[GGA-PBEsol] Pt2Si4W3 (No. 12): atomic volume = 14.3 Å³/atom
[GGA-PBEsol] ordered PtGe0.125Si0.875 (No. 6): atomic volume = 15.1 Å³/atom
[mBJ] KNaNbO6Sb (No. 216), +3% biaxial strain in the (110) plane (remark: doubtful): electron band mass = 0.34 m_0
[GLLB-SC] ordered GaP0.5As0.5 (No. 8), -0.8% uniaxial strain along [001]: electron band mass = 0.17 m_0
[GGA-PBE] N6Nb3Ti2Zr (No. 156): DOS within ~0.4 eV of E_F = 0.412 states/eV per atom
[GW (G0W0@PBE)] Al2GaP3 (No. 156): calculated electronic band gap = 2.20 eV
[GGA-PBEsol] α-trisilicon tetranitride (No. 159), +2% biaxial strain in the (0001) plane: atomic volume = 10.9 Å³/atom [measured: unstrained Si3N4 (P31c): volume = 10.49 Å³/atom (diffraction)]
[GGA-PBEsol] calcium manganate (No. 221): atomic volume = 10.2 Å³/atom
[CHGNet 0.3.0 (machine-learned potential)] CoZn (No. 187), +0.75% biaxial strain in the (0001) plane: strain energy E_s = 0.947 meV per atom, half-trace of the in-plane stress tensor (compression negative) = 1.671 GPa
[GGA-PBEsol] N3Nb2Ta4 (No. 8), -1% biaxial strain in the (001) plane: DOS within ~0.2 eV of E_F = 0.357 states/eV per atom, half-trace of the in-plane stress tensor (compression negative) = -4.709 GPa
[GGA-PBE] Pt4Ge3Si3 (Pm): DOS within ~0.4 eV of E_F = 0.247 states/eV per atom
[B3LYP] ordered In0.6Ga0.4P0.6As0.4 (No. 160): calculated electronic band gap = 1.09 eV
[r2SCAN meta-GGA] ordered Zr0.5Ti0.5O2 (No. 65), +1% biaxial strain in the (001) plane: hole conductivity effective mass (directional harmonic mean) = 2.096 m_0
[GGA-PBE] tetragonal La2CoO4 (I4/mmm), spins alternating (101) planes: calculated electronic band gap = 0.00 eV
[GGA-PBE] L10 MnGa (P4/mmm): net magnetic moment μ = 1.27 Bohr magnetons per atom
[DFT-LDA] AlGa3In4N7P (No. 6) (remark: doubtful: it includes the strain energy of another functional's geometry): E_form = -0.48 eV atom⁻¹
[PW91] ordered Sc0.75In0.25N (No. 166): calculated minimum direct energy gap = 1.661 eV
[GGA-PBE] ordered Cd0.25Zn0.75S (No. 156): a-axis lattice constant = 3.920 Å, c = 12.96 Å, calculated density = 4.206 g cm⁻³, mean nearest-neighbor separation = 2.378 Å, d_min(Zn–first shell) = 2.349 Å, maximum distance from Zn to its first-shell neighbors = 2.388 Å
[TPSS] LiPtAuGa (F-43m): calculated electronic band gap = 0.00 eV
[HSE06@PBE] ordered Cd0.5Zn0.5S0.5Se0.5 (No. 156), -2.4% uniaxial strain along [0001]: calculated minimum direct energy gap = 2.408 eV [measured: Cd0.5Zn0.5S0.5Se0.5 (wurtzite, P63mc): band gap = 2.45 eV (film, 300 K, optical transmission)]
[optB88-vdW] NiAs-type MoN (P63/mmc) (remark: doubtful: it includes the strain energy of another functional's geometry): E_form = -0.33 eV atom⁻¹ [measured: MoN (phase not stated): formation enthalpy = -70 kJ/mol]
[SevenNet-l3i5 (machine-learned potential)] wurtzite GaP (P63mc), +5.4% shear strain between [0001] and [11-20]: strain energy E_s = 6.229 meV per atom, shearing stress (τ) = 1.767 GPa
[MACE-MPA-0 (machine-learned potential)] AlGaO3 (No. 8), +1.5% uniaxial strain along [001]: atomic volume = 10.3 Å³/atom
[GGA-PBE] CoMnPd2 (No. 47), +1.2% biaxial strain in the (100) plane: atomic volume = 14.3 Å³/atom
[GGA-PBE] LaMoSb3 (No. 57): DOS within ~0.4 eV of E_F = 0.608 states/eV per atom
[GGA-PBE] GaInS3 (No. 161) (remark: doubtful: the gap is so narrow that the bands may be crossed or inverted): calculated minimum direct energy gap = 0.287 eV [measured: GaInS3 (P61): band gap = 2.73 eV (imaging spectroscopic ellipsometry)]
[SevenNet-0 (machine-learned potential)] ordered MgS0.25Se0.75 (No. 6), -3.6% uniaxial strain along [001], other dimensions held: strain energy E_s = 7.844 meV per atom, uniaxial tensile stress (negative in compression) = -2.699 GPa
[MACE-MPA-0 (machine-learned potential)] Pb2HfTiO6 (R3m): atomic volume = 13.7 Å³/atom
[DFT-LDA] As2PbSi (No. 160), +1.5% biaxial strain in the (0001) plane: strain energy E_s = 2.082 meV per atom, half-trace of the in-plane stress tensor (compression negative) = 0.955 GPa
[GGA-PBE] Au3Pd (Pmmn): atomic volume = 17.5 Å³/atom
[DFT-LDA] barium chromate(V) (No. 166): net magnetic moment μ = 0.15 Bohr magnetons per atom
[SevenNet-l3i5 (machine-learned potential)] As3Ga4N (No. 215): atomic volume = 19.9 Å³/atom